Calculated properties

Within DFT-r2SCAN, Cd1 Ge2 O7 Sn1 in Imma, orthorhombic is found to have a lattice constant a of 6.676 Å, a lattice constant b of 7.027 Å and a lattice constant c of 9.906 Å.
Within DFT-r2SCAN, Pb substituting for Sn in SnGeSi10 in Pmm2 (1 in 4) is found to have a lattice constant a of 3.923 Å, a lattice constant b of 3.927 Å, a lattice constant c of 16.73 Å, a mean distance from the doped site to its 4 nearest neighbours of 2.590 Å and a change in volume per atom of 0.309 %.
Sc substituting for Ca (site 2 of 2) in Ca3As2P in P-62m (1 in 18) was studied in DFT-r2SCAN, where its lattice constant a equals 7.711 Å, its lattice constant c equals 5.858 Å, its mean distance from the doped site to its 6 nearest neighbours equals 2.819 Å and its change in volume per atom equals -1.608 %.
BaAuZnIn in R3m was studied in DFT-r2SCAN, where its lattice constant a equals 4.584 Å and its lattice constant c equals 18.35 Å.
Magnesium at the strontium position (Mg_Sr) in Ba1 O6 Sc2 Sr2 in I4/mmm, tetragonal (site fraction 1/6) was studied in DFT-r2SCAN, where its lattice constant a equals 4.073 Å, its lattice constant c equals 20.75 Å and its change in volume per atom equals -0.819 %.
Within DFT-r2SCAN, Se substituting for P in BaSrPd2P2 in P-3m1 (1 in 8) is found to have a lattice constant a of 4.210 Å, a lattice constant c of 9.153 Å, a mean distance from the doped site to its 3 nearest neighbours of 2.544 Å and a change in volume per atom of 0.882 %.
Nitrogen at the carbon position (N_C) (next to 3 Nb and 3 Zr) in Al2 C2 Nb3 Zr1 in P3m1, trigonal (site fraction 1/8) was studied in DFT-r2SCAN, where its lattice constant a equals 3.141 Å, its lattice constant c equals 14.13 Å, its mean distance from the doped site to its 6 nearest neighbours equals 2.218 Å and its change in volume per atom equals -0.514 %.
Within DFT-r2SCAN, Mo1 N5 Ta1 W3 in P3m1, trigonal is found to have a lattice constant a of 2.874 Å and a lattice constant c of 14.39 Å.
Within DFT-HSE06, trirutile Cr2TeO6 is found to have a lattice constant a of 4.542 Å, a lattice constant c of 9.019 Å, a density of 5.846 g/cm³, a mean distance to the nearest neighbour of 1.931 Å and a shortest distance between two atoms of 1.916 Å. Experimentally, Cr2TeO6 (P42/mnm) has a = 4.546, c = 9.014 Å (diffraction).
Indium at the scandium position (In_Sc) in Sc1 Te1 in P63/mmc, hexagonal (site fraction 1/16) was studied in DFT-r2SCAN, where its lattice constant a equals 4.162 Å, its lattice constant c equals 13.86 Å, its mean distance from the doped site to its 6 nearest neighbours equals 3.069 Å and its change in volume per atom equals 2.254 %.
Lead at the gallium position (Pb_Ga) in Ga2 Hf6 Ru1 in P-62m, hexagonal (site fraction 1/6) was studied in DFT-r2SCAN, where its lattice constant a equals 7.880 Å, its lattice constant c equals 3.334 Å, its mean distance from the doped site to its 11 nearest neighbours equals 3.092 Å and its change in volume per atom equals 1.789 %.
Within DFT-r2SCAN, Bi1 La3 O1 in R-3m, rhombohedral is found to have a lattice constant a of 7.177 Å and a lattice constant c of 8.770 Å.
Hg5 S2 Te3 in I-4m2, tetragonal was studied in DFT-r2SCAN, where its lattice constant a equals 4.477 Å and its lattice constant c equals 31.45 Å.
Within DFT-PBEsol, boron at the carbon position (B_C) in C1 Ti2 in Fd-3m, cubic (6.25% B-doped) is found to have a lattice constant a of 8.563 Å, a mean distance from the doped site to its 6 nearest neighbours of 2.143 Å and a change in volume per atom of 0.482 %.
Gold at the platinum position (Au_Pt) in PtCoO2 delafossite (site fraction 1/7) was studied in DFT-r2SCAN, where its lattice constant a equals 2.832 Å, its lattice constant c equals 17.84 Å, its mean distance from the doped site to its 2 nearest neighbours equals 2.051 Å and its change in volume per atom equals 1.025 %.
Within DFT-r2SCAN, phosphorus at the nitrogen position (P_N) in In1 N2 Sc3 in P63/mmc, hexagonal (6.25% P-doped) is found to have a lattice constant a of 3.268 Å, a lattice constant c of 20.12 Å, a mean distance from the doped site to its 6 nearest neighbours of 2.416 Å and a change in volume per atom of 2.367 %.